Simulation summary

tetragonal TiInN2 (P4/mmm), cell parameters taken from HfTiN2 | DFT-PBEsol | C13: 199.5 GPa | C33: 490.3 GPa | C44: 105.2 GPa | Voigt-Reuss-Hill Poisson ratio ν_VRH: 0.304 | longitudinal sound velocity vl (polycrystalline): 7.744 km/s | polycrystalline shear wave velocity: 4.108 km/s
rock-salt NaF (Fm-3m), under uniaxial strain of -1% in the [110] direction | DFT-PBE | strain energy per atom: 0.460 meV/atom | axial stress under uniaxial loading (tensile positive): -0.717 GPa
19H-SiC, biaxial ε∥ = +3%, (0001) plane | Tersoff (force field) | cell volume per atom: 10.9 Å³/atom; vs observed: unstrained SiC (P3m1): volume = 10.34 Å³/atom (diffraction)
monoclinic K2CoMnF8 (P2_1/c) | PBE+U | E_f: -2.77 eV atom⁻¹
tetragonal SnWO5 (I4mm), at 4 GPa | DFT-PBEsol | cell volume per atom: 17.9 Å³/atom
tetragonal YNi2Si2 (I4/mmm), at 6 GPa | DFT-PBEsol | cell volume per atom: 14.0 Å³/atom; vs observed: YNi2Si2 (I4/mmm) at ambient pressure: volume = 14.97 Å³/atom (diffraction)
fcc Ni | DFT-r2SCAN | N(E) within ~0.2 eV of EF: 1.266 states/eV per atom | Fermi-surface average of vF: 3.458 10⁵ m/s | spin polarization ratio near the Fermi energy: -77.58 % | polycrystalline shear modulus in the Voigt-Reuss-Hill approximation: 104.9 GPa | VRH-averaged elastic modulus E: 270.7 GPa | C11: 304.2 GPa; vs observed: shear modulus = 76 GPa (fcc), Young's modulus = 214 GPa (293 K), C11 = 247 GPa (fcc)
tetragonal RhPtCu2 (P4/mmm) | DFT-PBEsol | E_f: 0.05 eV atom⁻¹
marcasite-type OsP2 | DFT-PBEsol | polycrystalline shear modulus in the Voigt-Reuss-Hill approximation: 164.4 GPa | VRH-averaged elastic modulus E: 397.6 GPa | Voigt-Reuss-Hill Poisson ratio ν_VRH: 0.209 | longitudinal sound velocity vl (polycrystalline): 6.827 km/s | polycrystalline shear wave velocity: 4.140 km/s
rhombohedral MgZnSn2O6 (R3) | PBE+D3(BJ) (remark: without LO-TO splitting) | highest Γ-point phonon frequency: 599 cm-1
trigonal Cd4SSeTe2 (P3m1) | DFT-PBEsol (remark: doubtful: the gap is so narrow that the bands may be crossed or inverted) | theoretical bandgap energy: 0.11 eV
cubic SrSnNbTiO6 (F-43m) | WC | theoretical bandgap energy: 0.00 eV
tetragonal TiCrCN (P4/mmm) | DFT-PBEsol (remark: not the ground state) | E_f: -0.77 eV atom⁻¹
trigonal AuSb2GaTe5 (P-3m1) | DFT (LDA) | N(E) within ~0.4 eV of EF: 0.485 states/eV per atom
cubic Fe (Fm-3m), biaxial ε∥ = +3%, (110) plane | DFT-PBE (remark: doubtful) | strain energy per atom: -8.878 meV/atom | average of the two in-plane principal stresses (tension taken as positive): 8.432 GPa
monoclinic TlCu7O4 (C2/m) | MACE-MPA-0 (machine-learned potential) | E_f: -0.51 eV atom⁻¹
alpha-SnO, biaxial ε∥ = -1.5%, (001) plane | PBE+D3(BJ) | N(E) within ~0.2 eV of EF: 0.055 states/eV per atom | strain energy per atom: 4.166 meV/atom | average of the two in-plane principal stresses (tension taken as positive): -2.565 GPa
orthorhombic TaSi (Cmmm) | DFT-r2SCAN | cell volume per atom: 15.6 Å³/atom
GeSiO4 (P321), at 3 GPa | DFT-r2SCAN | cell volume per atom: 15.6 Å³/atom
orthorhombic Ta2Nb2C2TeS (Pmm2) | revPBE | cell volume per atom: 15.1 Å³/atom
monoclinic Na3Cr3GeO8 (P2/m), under uniaxial strain of +2% in the [010] direction | PW91 | maximum local spin moment: 2.670 Bohr magnetons
monoclinic YNbO4 (P2/c), biaxial ε∥ = -2%, (010) plane | DFT (LDA) | theoretical direct gap Eg,dir: 3.685 eV; vs observed: unstrained YNbO4 (C2/c): optical gap = 4.4 eV (luminescence excitation spectrum)
Ag5In3Bi4 (Pmm2) | DFT-PBEsol | N(E) within ~0.4 eV of EF: 0.390 states/eV per atom
trigonal Ge5C3 (P3m1) | DFT-PBE | E_f: 0.50 eV atom⁻¹